Formula & Symmetry & Case & Theory & Remark & Result & expt. \\
\hline
MgCdSSe & P3m1 & +3.6% uniaxial strain along [11-20], other dimensions held & PBE0@PBE & - & theoretical band gap Eg 3.18 eV & - \\
NaF & Fm-3m & on the lattice of AgF & DFT (PBEsol) & - & average nearest-neighbor distance 2.444 angstrom; average Na-site bond length (6 nearest neighbors) 2.444 angstrom & - \\
α-BFO & - & - & DFT (r2SCAN) & doubtful: it includes the strain energy of another functional's geometry & E_form -1.50 eV per atom & - \\
LaY & P3m1 & +1.5% shear strain between [1-100] and [11-20] & DFT (PBE) & - & DOS near EF (about ±0.2 eV) 1.569 states/eV per atom; strain-induced change in total energy 0.427 meV atom⁻¹; tangential stress 0.274 GPa & - \\
Ge3Si5Sn4 & Cm & at 8 GPa & DFT (PBE) & - & mean atomic volume 24.8 Å3/atom & - \\
ZrGe2SiTe8 & C2/m & - & DFT (LDA) & - & DOS near EF (about ±0.4 eV) 0.563 states/eV per atom & - \\
ordered CdS0.5Se0.5 & P-4m2 & - & RPBE & - & compression modulus 49 GPa & - \\
LiFeSbO4 & Pnma & - & DFT (PBEsol) & not the ground state & DOS near EF (about ±0.4 eV) 0.360 states/eV per atom; spin polarization near EF -74.04 %; max. atomic spin moment ms 3.715 Bohr magnetons & - \\
VN (vanadium mononitride) & P63/mmc & - & GFN1-xTB (tight binding) & - & mean atomic volume 8.0 Å3/atom & VN (Fm-3m): volume = 8.82 Å³/atom (293 K, diffraction) \\
wurtzite SiGe & P63mc & - & RPBE & doubtful: it includes the strain energy of another functional's geometry & energy relative to the R-3m phase 23.67 meV atom⁻¹ & - \\
AlAs2Br2Nb & - & sheet, +1.6% biaxial strain in its plane & HSE06@PBE & - & theoretical minimum direct band gap 1.553 eV & - \\
LaZn & Pm-3m & - & DFT (r2SCAN) & - & DOS near EF (about ±0.2 eV) 0.951 states/eV per atom; avg. Fermi velocity vF 4.413 10⁵ m/s & - \\